Compound & Symmetry & Case & measured & Theory & Remark & Theoretical bandgap energy [eV] \\
\hline
Ga$_2$PAs & - & (110) surface slab, ~10 Å thick, outermost As replaced by Sb & - & HSE & - & 1.2 \\
AgSnMnTe$_3$(100) slab & #11 & 15.1 Å slab & - & HSE & - & 0.0 \\
chalcopyrite cadmium silicon phosphide(110) slab & - & 14.0 Å slab & bulk CdSiP2 (I-42d): band gap 2.2 eV & r²SCAN+D4 & - & 1.4 \\
WMo2S3Te3 & Cm & sheet, 1 layer & - & HSE06+D3(BJ) & - & 1.6 \\
Hf$_3$Zr$_2$CN$_4$(110) slab & #139 & 6.8 Å slab & - & HSE & - & 0.0 \\
CdI2-type vanadium(II) bromide & - & 2D sheet, 4-layer & - & PBEsol+DMFT & not the ground state & 3.0 \\
Sc3RhGa3Si2 & P-62m & (10-10) surface, 17.0 Å film & - & HSE12 & - & 0.0 \\
(001) potassium permanganate surface & Pnma, no. 62 & t_film = 3.7 Å & - & HISS & - & 4.3 \\
Ti$_2$NbIn(001) slab & #63 & 4.7 Å slab & - & HSE & - & 0.0 \\
GaAl$_4$P$_4$As(100) slab & #44 & 5.8 Å slab & - & HSE & - & 1.0 \\
Rb$_2$LiCrBr$_6$(10$\bar{1}$0) slab & #164 & 6.3 Å slab & - & HSE & - & 3.2 \\
In$_3$AsS$_3$(010) slab & #8 & 6.1 Å slab & - & r²SCAN & - & 1.3 \\